Crystal	Space group	Case	Theory	Remark	Result	observed
ZrS2	No. 164	under biaxial strain of -1.5% in the (0001) plane, other dimensions fixed	PBE+D3(BJ)	without LO-TO splitting	highest optical phonon frequency at Γ 336 1/cm	unstrained ZrS2 (P-3m1): highest zone-centre phonon 335 cm⁻¹ (Raman at room temperature)
MgGeN2	No. 156	-2.25% equibiaxial strain in (0001)	MS2	-	strain energy E_s 13.85 meV atom⁻¹; half-trace of the in-plane stress tensor (compression negative) -8.099 GPa	-
ilmenite-type MnNiO3	-	-0.8% equibiaxial strain in (11-20)	DFT (PBEsol)	-	largest single-site spin moment (m_max) 2.432 μB; strain energy E_s 1.512 meV atom⁻¹; half-trace of the in-plane stress tensor (compression negative) -3.053 GPa	unstrained MnNiO3 (R-3): ordered moment 2.2 μB (for Mn, neutron diffraction)
La2PbSnO6	No. 148	constrained to the La2PbTiO6 lattice	r2SCAN+rVV10	-	calculated direct band gap 2.747 eV	-
ordered Sc0.375Al0.625N	No. 8	constrained to the Ga3Al5N8 lattice	DFT (PBE)	-	calculated direct band gap 3.384 eV	-
WSSe	-	2D sheet	DFT (PBE)	doubtful	CBM depth below vacuum 4.06 eV	-
ordered Ba0.5Sr0.5ZrO3	No. 123	-	DFT (PBE)	-	a-axis length 4.205 Å; c-axis lattice parameter 8.410 Å; ρ 5.621 g/cc; nearest-neighbor distance averaged over all atoms 2.267 Å; shortest bond length from Sr to its first coordination sphere 2.933 Å; longest center-to-vertex distance in the Sr coordination polyhedron 2.974 Å	-
hexagonal diamond Sn	No. 194	-	r2SCAN meta-GGA	-	volume per atom 35.3 Å³/atom	Sn (I41/amd): volume 27.06 Å³/atom (298 K, diffraction)
ZrTaNbN3	No. 44	+1.2% equibiaxial strain in (001)	DFT-LDA	-	calculated bandgap energy 0.00 eV	-
WC	P63mc	on the lattice of WN	PET-MAD-S 1.6 (machine-learned potential)	-	elastic stiffness coefficient c44 5.99 GPa	-
Ti2ZrCN2	No. 156	+2% [1-100] uniaxial strain, lateral dimensions fixed	DFT (PBEsol)	-	calculated bandgap energy 0.00 eV	-
Fe4Co3Ni	No. 123	-	DFT (PBE)	-	magnetization M 2.10 μ_B/atom	-